crystal, symmetry, system, observed, functional, remark, result
cubic MnNi7, Fm-3m, -, -, WC, -, mean density of states in a window of roughly ±0.2 eV centred on EF 1.249 states/eV per atom; spin polarisation in the vicinity of the Fermi level -56.64 %; maximum spin magnetic moment on a single atom 3.144 μ_B
tetragonal Ca2SrHf2O7, I4/mmm, -, -, DFT-r2SCAN, -, lattice parameter a 4.091 Å; c 20.17 Å; calculated density 6.265 g/cc; average nearest-neighbor distance 2.138 Å
tetragonal ScPd4AlGa2, P4/mmm, -, -, DFT-PBEsol, -, "elastic stiffness coefficient c33 171.0 GPa; elastic stiffness coefficient c44 71.05 GPa; Poisson's ratio from the Hill-averaged bulk and shear moduli 0.379; longitudinal acoustic velocity (polycrystalline average) 4.870 km/s; speed of sound (shear waves, polycrystal) 2.152 km/s; Debye temperature from elastic constants 294.0 K"
cubic Ca2Ta2O7, Fd-3m, -1.5% uniaxial strain along [111], -, DFT-r2SCAN, -, lowest q = 0 optical phonon frequency ν_opt (minus sign if imaginary) 46.55 cm^-1; ⟨ε∞⟩ 4.485; isotropically averaged refractive index n(λ → ∞) 2.118; ne − no -0.009
tetragonal NiSi2, I4/mcm, on the lattice of NiAl2, unstrained NiSi2 (Fm-3m): plasma energy = 4.6 eV, DFT-r2SCAN, -, mean density of states in a window of roughly ±0.2 eV centred on EF 0.379 states/eV per atom; direction-averaged Drude plasma frequency 5.389 eV; ab-plane unscreened plasma frequency 5.768 eV; mean ρ0 × λ over crystal directions 11.80 10⁻¹⁶ Ω m²; resistivity–mean free path product in the basal plane 10.39 10⁻¹⁶ Ω m²
tetragonal Zr4AgGa, I422, "-2.4% uniaxial strain along [100], other dimensions held", -, HISS, -, mean density of states in a window of roughly ±0.2 eV centred on EF 0.726 states/eV per atom
monoclinic Cd3HgZn2Se6, Cm, -, -, DFT-r2SCAN, -, calculated density 5.888 g/cc; average nearest-neighbor distance 2.553 Å; lattice parameter a 22.11 Å; unit-cell edge length b 4.225 Å; c 7.307 Å; angle β between the conventional lattice vectors a and c 109.3 °
trigonal SrIrRhO6, P312, -, -, DFT (LDA), doubtful, V/N 13.1 Å3/atom
hexagonal Ca3AuAl3Si2, P-62m, -, -, DFT-r2SCAN, -, V/N 20.3 Å3/atom
monoclinic WHfVO6, P2, -, -, MACE-MPA-0 (machine-learned potential), doubtful: it relaxed to a cell whose proportions differ from the given one's by over 8%, lowest q = 0 optical phonon frequency ν_opt (minus sign if imaginary) 58.33 cm^-1
rhombohedral Zr3S2Se4, R3, -, -, rVV10, -, lowest q = 0 optical phonon frequency ν_opt (minus sign if imaginary) 59.90 cm^-1
tetragonal GaAl4N2As3, I-4m2, -, -, DFT-r2SCAN, -, V/N 16.8 Å3/atom
tetragonal Ta3Tl, P4/mmm, at 4.5 GPa, -, DFT-r2SCAN, without LO-TO splitting, highest Γ-point phonon frequency 189 cm^-1
cubic MgCu2Zn, Fm-3m, -, -, PET-OMAD-S (machine-learned potential), -, incompressibility 93 GPa
YSc2AlN4, R-3m, at 3 GPa, -, DFT-PBEsol, without LO-TO splitting, highest Γ-point phonon frequency 673 cm^-1
tetragonal BaEu4La, P4/mmm, -, -, DFT-PBEsol, -, V/N 39.7 Å3/atom
monoclinic Bi2Br4ICl, Cm, -, -, HSE06+D3, without LO-TO splitting, highest Γ-point phonon frequency 203 cm^-1
BaMgZnGa2, I-4m2, +1% uniaxial strain along [110], -, DFT-HSE06, -, theoretical band-gap energy 0.00 eV
tetragonal Zr2RhAu, P4/mmm, -, -, DFT-HSE06, -, mean density of states in a window of roughly ±0.2 eV centred on EF 0.736 states/eV per atom; mean Fermi velocity ⟨vF⟩ 5.578 10⁵ m/s
ScZnRhO4, Imma, +0.75% biaxial strain in the (100) plane, -, DFT-r2SCAN, doubtful, ⟨ε∞⟩ 5.411; isotropically averaged refractive index n(λ → ∞) 2.326
MgZrPdAg, F-43m, -, -, mBEEF, -, formation energy -0.51 eV/atom
rhombohedral Y4InAl2N7, R3m, -, -, DFT-PBEsol, -, theoretical band-gap energy 0.81 eV
cubic Ge3As4, I-43d, on the lattice of Zr3As4, -, PET-OMat-S (machine-learned potential), without LO-TO splitting, highest Γ-point phonon frequency 269 cm^-1
tetragonal CdHg4Se4Te, I-4m2, -, -, DFT-PBEsol, -, lowest q = 0 optical phonon frequency ν_opt (minus sign if imaginary) 16.07 cm^-1